| Formula | Space group | System | Method | Result | measured |
|---|---|---|---|---|---|
| Al₃B₅C | Amm2, orthorhombic | biaxially strained by +3% in the (001) plane | PET-OMAD-S (machine-learned potential) | volume 8.9 Å^3/atom | - |
| rutile VO₂ | P4₂/mnm, tetragonal | spins antiparallel between neighbouring (101) planes | PBE | density of states N(E) averaged over approximately EF ± 0.4 eV 0.779 states/eV per atom; maximum spin magnetic moment on a single atom 0.388 μB; energy relative to the ferromagnetically initialized configuration 81.01 meV per V atom | - |
| Fe2CoNi | P4/mmm | +4.5% shear strain between [001] and [100] | PBEsol | maximum spin magnetic moment on a single atom 2.720 μB; shear component of the stress tensor 5.184 GPa | - |
| Ta₂WC₃ | P3̄m1, trigonal | - | PBE | DOS at the Fermi level 0.397 states/eV per atom | - |
| NbOBrI | - | sheet, +1.5% biaxial strain in its plane | MACE-MPA-0+D3(BJ) (machine-learned potential) | strain energy Es 4.606 meV atom⁻¹; average in-plane stress (tensile positive) 1.348 N/m | - |
| Mg₆SeTe₅ | Cmmm, orthorhombic | biaxially strained by +1.6% in the (001) plane | HSE06@PBE | calculated minimum direct band gap 1.117 eV | - |
| Fe₄Ni | Fmmm, orthorhombic | - | PBEsol | distance from Ni to its farthest first-shell neighbor 2.413 Å | - |
| In5GaP6 | Cm | - | PBE | calculated minimum direct band gap 0.534 eV | - |
| m-Li₂ZrO₃ | - | - | PBE | volume 10.4 Å^3/atom | - |
| ordered W₀.₅Mo₀.₅S₂ | P6̄m2, hexagonal | biaxially strained by -3% in the (0001) plane | GW (G0W0 from PBE) | calculated band gap 1.35 eV | unstrained W0.5Mo0.5S2 (alloy, P63/mmc): band gap = 1.4 eV (photoluminescence at ambient conditions) |
| ordered W₀.₅Mo₀.₅Se₂ | P6̄m2, hexagonal | - | rev-vdW-DF2 | lattice parameter along the a axis 3.303 Å; unit-cell parameter c 13.06 Å; density ρ 8.018 g/cm3; average nearest-neighbor distance 2.543 Å; shortest center-to-vertex distance in the Mo coordination polyhedron 2.539 Å; distance from Mo to its farthest first-shell neighbor 2.539 Å | - |
| ordered Cd₀.₅Zn₀.₅S | R3m, rhombohedral | - | HSE06@PBE | calculated band gap 2.37 eV | - |
| Hf2SSe3 | - | sheet | HSE06@PBE | EA 4.70 eV | - |
| TaV2NbSi4 | Pmmm | at 12 GPa | PBEsol | lattice parameter along the a axis 3.321 Å; length of lattice vector b 4.268 Å; unit-cell parameter c 7.485 Å; density ρ 7.641 g/cm3; average nearest-neighbor distance 2.501 Å; shortest center-to-vertex distance in the Si coordination polyhedron 2.498 Å | - |
| ordered PdGe₀.₅Si₀.₅ | Pmc2₁, orthorhombic | under +5.4% shear between [001] and [100] | PBE | density of states N(E) averaged over approximately EF ± 0.2 eV 0.288 states/eV per atom | - |
| CePtSi₂ | Cmcm, orthorhombic | - | PBE | lattice parameter along the a axis 4.272 Å; length of lattice vector b 16.73 Å; unit-cell parameter c 4.245 Å; density ρ 8.569 g/cm3; average nearest-neighbor distance 2.602 Å; shortest center-to-vertex distance in the Si coordination polyhedron 2.413 Å | a = 4.288, b = 16.718, c = 4.238 Å (diffraction, on the paper's own axes) |